Formula; Space group; System; Theory; Remark; Result; experiment
ZrSi5N8; Pm, No. 6; -; DFT (LDA); -; computed band gap 2.48 eV; -
In2BrI; Cm; +1% biaxial strain in the (001) plane; DFT (LDA); -; "directionally averaged hole effective mass (harmonic mean) 0.199 m_0; total energy per atom referenced to zero strain 0.659 meV atom⁻¹; mean biaxial stress (tension positive) 0.360 GPa"; -
Ta2O5 (tantalum pentoxide); Pmm2, No. 25; -; DFT (r2SCAN); -; computed minimum direct band gap 3.185 eV; Ta2O5 (Amm2): band gap = 4.0 eV (powder, diffuse reflectance)
ordered Ga0.75Al0.25As; Pmm2, No. 25; +3% uniaxial strain along [100]; DFT-PBEsol; -; "longest As bond length in the first coordination shell 2.480 angstrom; mean transverse strain ε_trans -0.723 %"; -
RuCo3NiSi10; Cm, No. 8; +1% uniaxial strain along [010]; DFT-PBEsol; -; volume per atom 13.1 A^3/atom; -
ordered GeS0.5Te0.5; Cm, No. 8; +2% biaxial strain in the (001) plane; DFT-PBE; -; electron effective mass m* 0.21 m_0; -
AgNbO3 (silver niobate); Cmcm, No. 63; +0.5% uniaxial strain along [001]; DFT-PBEsol; -; volume per atom 11.9 A^3/atom; unstrained AgNbO3 (Pbcm): volume = 12.15 Å³/atom (292 K, diffraction)
ScIn4Al3N8; Pm; -; HSEsol; -; computed minimum direct band gap 2.071 eV; -
Cd2Sc2InGaO8; C2/m; -1% biaxial strain in the (010) plane; DFT-PBE; -; computed band gap 1.82 eV; -
ZrN (zirconium nitride); P63/mmc, No. 194; -1% biaxial strain in the (11-20) plane; DFT-PBEsol; without LO-TO splitting; highest phonon wavenumber at q = 0 (without LO–TO splitting) 661 cm⁻¹; -
ScSbSeTe2; -; two-dimensional crystal; hybrid DFT (HSE06); -; computed band gap 1.32 eV; -
Al2B4N5Sb; Amm2, No. 38; -; HSE06@PBE; -; computed minimum direct band gap 1.320 eV; -
Al2NP; R3m, No. 160; +1.12% shear strain between [0001] and [1-100]; PBE+D3(BJ); -; "mean distance to the closest neighbouring atom 2.023 angstrom; minimum first-shell distance around N 1.899 angstrom; longest N bond length in the first coordination shell 2.056 angstrom"; -
Hf5Al2C3; R-3m, No. 166; -; SevenNet-l3i5 (machine-learned potential); -; volume per atom 16.0 A^3/atom; -
tetragonal lead titanate; -; -; WC; -; lowest zone-center optical phonon frequency (negative if imaginary) 75.45 cm⁻¹; -
W2SSe3; P3m1; -1% uniaxial strain along [1-100]; rev-vdW-DF2; -; computed minimum direct band gap 1.373 eV; -